rigid-ion Morse (force field) gives aluminum(III) oxide in R3m an atomic volume of 9 Å3/atom. Measurements on Al2O3 (R-3c) find a volume of 8.47 Å³/atom (diffraction).

PBE+D3(BJ) gives In9Ga3Se6Te5S in P31m an atomic volume of 31 Å3/atom.

DFT-PBE predicts that TiO2(B) in C2/m has an atomic volume of 12 Å3/atom. Measurements on TiO2 (P42/mnm) find a volume of 10.41 Å³/atom (diffraction).

MACE-MPA-0 (machine-learned potential) predicts that GePb3C3Sn in Pmm2 has an atomic volume of 21 Å3/atom.

EAM (force field) gives L10 PdPt an atomic volume of 15 Å3/atom.

DFT-PBEsol predicts that GaInPSb in R3m has an atomic volume of 27 Å3/atom.

MACE-MPA-0 (machine-learned potential) gives MnCoNi6 in P4/mmm an atomic volume of 11 Å3/atom.

optB88-vdW predicts that CsSnI2Cl in P4/mmm has an atomic volume of 45 Å3/atom.